Q: What does BEEF-vdW give for VRh [Cmmm]?
A: The electronic density of states near the Fermi level (within about 0.2 eV) is 0.759 states/eV per atom and the mean Fermi speed is 2.766 10⁵ m/s.

Task: estimate the mBEEF result for Nd2Ni2GeSi [P-6m2].
Answer: electronic density of states near the Fermi level (within about 0.2 eV) 1.841 states/eV per atom, spin polarization near EF 49.96 % and highest spin magnetic moment among all atomic sites 3.065 μB

Q: What does DFT (PBEsol) give for HfZr2CN2 [I4mm]?
A: The electronic density of states near the Fermi level (within about 0.2 eV) is 0.259 states/eV per atom, the Voigt–Reuss–Hill shear modulus is 180.6 GPa, the Hill Young's modulus EH is 440.7 GPa, the C11 is 495.7 GPa, the C12 is 190.0 GPa and the C13 is 109.7 GPa.

Task: estimate the PBEsol+SOC result for SnGe4 [R3m] (uniaxial strain ε = +1.6% along [0001]).
Answer: electronic density of states near the Fermi level (within about 0.2 eV) 0.064 states/eV per atom

Task: estimate the vdW-DF2 result for L12 Fe3Ga ((001) in-plane biaxial strain of +1%).
Answer: electronic density of states near the Fermi level (within about 0.2 eV) 0.546 states/eV per atom, mean Fermi speed 2.645 10⁵ m/s, spin polarization near EF -37.58 %, highest spin magnetic moment among all atomic sites 2.394 μB, strain energy 0.589 meV/atom and mean biaxial stress (tension positive) 0.767 GPa
In the lab, unstrained Fe3Ga (Fm-3m) shows an ordered moment of 2.5 μB (for Fe).

Q: What does r2SCAN meta-GGA give for Ni2AuSn [Cmcm]?
A: The electronic density of states near the Fermi level (within about 0.2 eV) is 0.523 states/eV per atom.

Q: What does r2SCAN meta-GGA give for WMoRu5Rh [Amm2]?
A: The electronic density of states near the Fermi level (within about 0.2 eV) is 0.783 states/eV per atom.

Task: estimate the optB88-vdW result for AuIn2Pd2Sb [R-3m].
Answer: electronic density of states near the Fermi level (within about 0.2 eV) 0.493 states/eV per atom

Task: estimate the r2SCAN meta-GGA result for Ga3B2P3Sb2 [R3m] ((0001) in-plane biaxial strain of +1%).
Answer: electronic density of states near the Fermi level (within about 0.2 eV) 0.095 states/eV per atom, strain energy 2.101 meV/atom and mean biaxial stress (tension positive) 1.741 GPa

Q: What does vdW-DF-cx give for TiNbGaAl [Pmmm]?
A: The electronic density of states near the Fermi level (within about 0.2 eV) is 0.559 states/eV per atom and the mean Fermi speed is 4.790 10⁵ m/s.

Q: What does HSE06 hybrid DFT give for orthorhombic PtSi [Pnma] (+2% uniaxial strain along [001], other dimensions held)?
A: The electronic density of states near the Fermi level (within about 0.2 eV) is 0.182 states/eV per atom, the strain energy is 5.308 meV/atom and the uniaxial stress (+ tensile, − compressive) is 5.746 GPa.

Task: estimate the DFT (PBEsol) result for YMgPd6 [P4/mmm] (on the lattice of CaMgPd6).
Answer: electronic density of states near the Fermi level (within about 0.2 eV) 0.923 states/eV per atom

Q: What does DFT (PBEsol) give for CoMn [Pm-3m]?
A: The electronic density of states near the Fermi level (within about 0.2 eV) is 0.899 states/eV per atom, the mean Fermi speed is 3.136 10⁵ m/s, the spin polarization near EF is 81.46 % and the highest spin magnetic moment among all atomic sites is 2.713 μB.

Q: What does r2SCAN+D3(BJ)-ATM give for CaAuCd3 [I4mm]?
A: The electronic density of states near the Fermi level (within about 0.2 eV) is 0.474 states/eV per atom.

Q: What does r2SCAN meta-GGA give for MnBi2 [Pnnm] (remark: not the ground state)?
A: The electronic density of states near the Fermi level (within about 0.2 eV) is 0.419 states/eV per atom, the spin polarization near EF is 1.63 % and the highest spin magnetic moment among all atomic sites is 3.613 μB.

Q: What does DFT (PBEsol) give for Hf3ZrC2N2 [P4/mmm]?
A: The electronic density of states near the Fermi level (within about 0.2 eV) is 0.218 states/eV per atom.

Q: What does HISS give for Ba2TaSnO6 [P4/mmm] (uniaxial strain ε = -0.75% along [110])?
A: The electronic density of states near the Fermi level (within about 0.2 eV) is 0.082 states/eV per atom, the strain energy is 0.589 meV/atom and the uniaxial stress (+ tensile, − compressive) is -1.804 GPa.

Task: estimate the WC result for NiAl7 [Fm-3m] (remark: doubtful: the k-mesh, or the interpolation on it, may be too coarse).
Answer: electronic density of states near the Fermi level (within about 0.2 eV) 0.471 states/eV per atom

Task: estimate the HSE06 hybrid DFT result for Sc3As2 [R-3m].
Answer: electronic density of states near the Fermi level (within about 0.2 eV) 0.601 states/eV per atom, Voigt–Reuss–Hill shear modulus 28.78 GPa, Hill Young's modulus EH 76.10 GPa, C11 129.9 GPa, C12 38.89 GPa and C13 42.37 GPa

Task: estimate the SCAN result for SrZn2Ag3 [P6/mmm].
Answer: electronic density of states near the Fermi level (within about 0.2 eV) 0.262 states/eV per atom

Q: What does DFT-LDA give for Ti5Pd [Cmmm] (uniaxial strain ∥ [100]: +3%, transverse dimensions constant)?
A: The electronic density of states near the Fermi level (within about 0.2 eV) is 1.563 states/eV per atom.

Task: estimate the TM result for TiW4 [R-3m].
Answer: electronic density of states near the Fermi level (within about 0.2 eV) 0.479 states/eV per atom

Task: estimate the HISS result for BaGa2 [Fd-3m].
Answer: electronic density of states near the Fermi level (within about 0.2 eV) 0.390 states/eV per atom

Q: What does mBEEF give for MoZr2TiN4 [Pmm2]?
A: The electronic density of states near the Fermi level (within about 0.2 eV) is 0.399 states/eV per atom.

Q: What does r2SCAN meta-GGA give for Cu2SnO3 [Imm2]?
A: The electronic density of states near the Fermi level (within about 0.2 eV) is 0.181 states/eV per atom.

Q: What does HISS give for NbAuAg [Cmme]?
A: The electronic density of states near the Fermi level (within about 0.2 eV) is 0.248 states/eV per atom.

Q: What does SCAN+rVV10 give for TiZn2Ge [P4/mmm] (cell parameters taken from HfZn2Ge)?
A: The electronic density of states near the Fermi level (within about 0.2 eV) is 0.341 states/eV per atom and the mean Fermi speed is 6.120 10⁵ m/s.

Q: What does r2SCAN meta-GGA give for MgCoGa [I4mm] (on the lattice of MgRuGa)?
A: The electronic density of states near the Fermi level (within about 0.2 eV) is 0.612 states/eV per atom, the mean Fermi speed is 3.651 10⁵ m/s, the spin polarization near EF is -38.29 % and the highest spin magnetic moment among all atomic sites is 1.094 μB.

Q: What does DFT (PBEsol) give for Nb2CuCS2 [P3m1] (at 5 GPa)?
A: The electronic density of states near the Fermi level (within about 0.2 eV) is 0.278 states/eV per atom.

Q: What does DFT (PBEsol) give for ZnGePAs [R3m] (at 2 GPa)?
A: The electronic density of states near the Fermi level (within about 0.2 eV) is 0.078 states/eV per atom.

Q: What does LAK give for MoVSi2 [P2/m] (on the lattice of TiVSi2)?
A: The electronic density of states near the Fermi level (within about 0.2 eV) is 0.654 states/eV per atom and the mean Fermi speed is 5.600 10⁵ m/s.

Task: estimate the DFT (PBEsol) result for Zn2Al [Cmmm] (cell parameters taken from Ag2Al).
Answer: electronic density of states near the Fermi level (within about 0.2 eV) 0.332 states/eV per atom